AgAlCl6K2 (#225), (001) plane strained biaxially by +0.8% by PET-MAD-S 1.6+D3(BJ) (machine-learned potential) => average volume per atom 25.1 Å^3/atom
C2La3Sc3Tl2 (#115), (001) plane strained biaxially by -3% by PET-OMat-S (machine-learned potential) => average volume per atom 22.9 Å^3/atom
CaCu5-type Co5La by CHGNet 0.3.0 (machine-learned potential) => average volume per atom 14.5 Å^3/atom [observed: volume = 14.96 Å³/atom (diffraction)]
HfMo3N4 (#65) by SevenNet-0 (machine-learned potential) (remark: doubtful: it relaxed to a cell whose proportions differ from the given one's by over 8%) => average volume per atom 10.3 Å^3/atom